Computed values

Task: estimate the r2SCAN+D4 result for AlGaS₃ (P3̄m1).
Answer: total magnetic moment per atom 0.00 μ_B/atom

Q: What does DFT-r2SCAN give for HfCeN₂ (R3̄m) (remark: the magnetic order is undecided)?
A: The total magnetic moment per atom is 0.00 μ_B/atom.

Q: What does DFT-r2SCAN give for B2 cesium chloride?
A: The total magnetic moment per atom is 0.00 μ_B/atom.

Q: What does DFT-r2SCAN give for Ba2YPaO6 (P21/c)?
A: The total magnetic moment per atom is 0.00 μ_B/atom.

Task: estimate the DFT-PBE result for ScSeS (Immm).
Answer: total magnetic moment per atom 0.00 μ_B/atom

Q: What does r2SCAN+rVV10 give for NiAcGe (P4/nmm)?
A: The total magnetic moment per atom is 0.00 μ_B/atom.

Task: estimate the DFT-r2SCAN result for CdPd₅Se (P4/mmm).
Answer: total magnetic moment per atom 0.00 μ_B/atom

Q: What does r2SCAN+rVV10 give for Sn₃Pd (Cmce)?
A: The total magnetic moment per atom is 0.00 μ_B/atom.

Task: estimate the DFT-PBE result for Ni₄CaCsAs₄ (P4/mmm).
Answer: total magnetic moment per atom 0.00 μ_B/atom

Q: What does DFT-r2SCAN give for Hf₂ThSb (Cmcm)?
A: The total magnetic moment per atom is 0.00 μ_B/atom.

Task: estimate the DFT-r2SCAN result for CsLiZn2Sb2 (P-3m1).
Answer: total magnetic moment per atom 0.00 μ_B/atom

Q: What does DFT-r2SCAN give for potassium hexafluorozirconate (Pmn2₁)?
A: The total magnetic moment per atom is 0.00 μ_B/atom.

Task: estimate the r2SCAN+rVV10 result for holmium tritelluride (Cmcm) (remark: 4f moments left out).
Answer: total magnetic moment per atom 0.00 μ_B/atom

Task: estimate the DFT-PBE result for Cu₂Th (P6/mmm).
Answer: total magnetic moment per atom 0.00 μ_B/atom

Task: estimate the r2SCAN+rVV10 result for Ba3PdO (R-3c).
Answer: total magnetic moment per atom 0.00 μ_B/atom

Task: estimate the DFT-r2SCAN result for Cu₄U₃Ge₄ (Immm).
Answer: total magnetic moment per atom 0.00 μ_B/atom
Experimentally, it has a net moment of 0.464 μB/atom (along a, on a single crystal).